- In$_{3}$GaSe$_{4}$ (#156), +1% biaxial strain parallel to (0001): HSE06@PBE calculated smallest direct gap 0.732 eV
- sinoite (disilicon dinitride oxide), under uniaxial strain of +1% in the [100] direction: PET-MAD-S 1.6 (machine-learned potential) volume 12.0 Å³ per atom [experimental value: unstrained Si2N2O (Cmc21): volume = 11.76 Å³/atom (diffraction)]
- GaAlAsSb (#160), strained +1.5% in shear between [1-100] and [11-20]: SevenNet-l3i5+D3(BJ) (machine-learned potential) energy relative to the unstrained cell 0.482 meV/atom, shear stress 0.405 GPa
- GeSiO$_{4}$ (#65), under uniaxial strain of +1% in the [010] direction: DFT-PBE longest distance from Si to its first shell of neighbours 1.826 Å, mean transverse strain -0.068 %
- NbMoS2Se2 (P3m1), -0.8% biaxial strain in the (0001) plane: PBE+D3(BJ) lattice constant a 3.260 Å, lattice constant c 12.34 Å, density 6.009 g/cm³, mean distance to the nearest neighbour 2.470 Å, shortest distance from Se to its first shell of neighbours 2.534 Å, longest distance from Se to its first shell of neighbours 2.579 Å
- AuAg$_{9}$InSn (#99), under uniaxial strain of +2% in the [001] direction: PBE+D3(BJ)+SOC density of states within about 0.4 eV of the Fermi level 0.298 states/eV per atom
- NaHTeO$_{4}$ (#14): SCAN (remark: doubtful: it includes the strain energy of another functional's geometry) energy of formation -1.22 eV per atom
- TaTi$_{3}$Se$_{8}$ (#164), +3.6% equibiaxial strain in (0001), other strain components zero: DFT-PBE calculated band gap 0.00 eV
- GaBNP (#156), under an applied pressure of 2 GPa: r2SCAN+rVV10 lattice constant a 2.565 Å, lattice constant c 8.892 Å, density 4.114 g/cm³, mean distance to the nearest neighbour 2.023 Å, shortest distance from Ga to its first shell of neighbours 2.565 Å, longest distance from Ga to its first shell of neighbours 2.742 Å
- Mo$_{2}$S$_{2}$SeTe (#156): rVV10 lowest optical phonon at the zone centre (negative if imaginary) 24.86 cm⁻¹
- CoPdNi$_{2}$Si$_{8}$ (#8): DFT (r2SCAN) energy of formation -0.33 eV per atom
- TiS (P63/mmc), -0.8% uniaxial strain along [0001]: PET-OMat-S (machine-learned potential) volume 14.7 Å³ per atom [experimental value: unstrained TiS (P63/mmc): volume = 15.18 Å³/atom (diffraction)]
- B3P2As (I-4m2), +1% uniaxial strain along [100]: DFT-PBEsol hole mass (harmonic mean over directions) 0.265 m_e, energy relative to the unstrained cell 1.291 meV/atom, uniaxial stress, positive in tension 3.458 GPa
- MgHg$_{2}$S$_{3}$ (#156): SevenNet-l3i5 (machine-learned potential) bulk modulus 48 GPa
- TiSiO4 (I41md): GW (G0W0 from PBE) calculated smallest direct gap 3.283 eV
- MnPtAgSn (#216): DFT (LDA) net moment 0.96 μB per atom